compound, symmetry, case, functional, remark, result, measured
Mg₅Rh₆Bi intermetallic, "Cmmm, No. 65", -, PBEsol, -, bulk elastic modulus 136 GPa, -
Ac₄Cu₄O₄Se₃S, "I4mm, No. 107", -, PBEsol, -, volume per atom 18.4 A^3/atom, -
Mo2Ru3Ni, P3m1, "(11-20) surface, 8.1 Å film", HSE12s, -, E_vac − EF 4.19 eV, -
Ta10Nb, C2/m, "(001) surface, 21.3 Å film", HSE12s, doubtful: it includes the strain energy of another functional's geometry, surface energy γ 2.86 J m⁻², -
TaGe2, P6222, -, PET-MAD-S 1.6 (machine-learned potential), -, volume per atom 15.9 A^3/atom, volume = 15.79 Å³/atom (diffraction)
3C-Ag, -, "substitutional Zr (Zr(Ag)), 1-in-27 replacement", PET-OMat-S (machine-learned potential), -, substitution energy 0.27 eV, -
CoNi2Al2, I4/mmm, -, PBEsol, without LO-TO splitting, highest optical phonon frequency at Γ 372 1/cm, -
Zr2ZnIn, P4/mmm, "(110) surface, 4.3 Å film", r2SCAN, -, surface energy γ 1.47 J m⁻², -
Ca₂Pd₃ intermetallic, "Cmce, No. 64", -, HSE06, doubtful: it includes the strain energy of another functional's geometry, ΔEf -0.78 eV atom⁻¹, -
AuPS₂, -, "neutral P vacancy (V(P)) in a sheet, calculated in a cell of 32 atoms", N12-SX, -, calculated largest spacing between adjacent energy levels near the Fermi level 1.252 eV; calculated HOMO-LUMO energy gap ΔEHL 0.786 eV; total magnetic moment per cell 1 μB; maximum spin magnetic moment on a single atom 0.278 μB, -
Ta₄Rh₅In intermetallic, "P4/mmm, No. 123", "(110) surface, 8.1 Å slab", WC, -, E_vac − EF 4.29 eV, -
IrRh₂In₃ intermetallic, "Cmmm, No. 65", "(010) surface, 13.1 Å slab", r2SCAN, -, DOS near EF (about ±0.2 eV) 0.498 states/eV per atom, -
Ti₃TaCo₈ intermetallic, "P4̄m2, No. 115", -, EAM (force field), -, bulk elastic modulus 169 GPa, -
In2Al4P5As, P3m1, "Sn substituting for In (site 1 of 2), 25% Sn", r2SCAN+rVV10, doubtful, total magnetic moment per cell 0.444 μB; maximum spin magnetic moment on a single atom 0.108 μB, -
Ru₄Ir₅Co₃ intermetallic, "P3m1, No. 156", -, MS-PBEl, doubtful: it includes the strain energy of another functional's geometry, ΔEf 0.08 eV atom⁻¹, -
YSc2S3, P-3m1, "(10-10) surface, 6.4 Å film", HSE06, -, DOS near EF (about ±0.2 eV) 0.567 states/eV per atom, -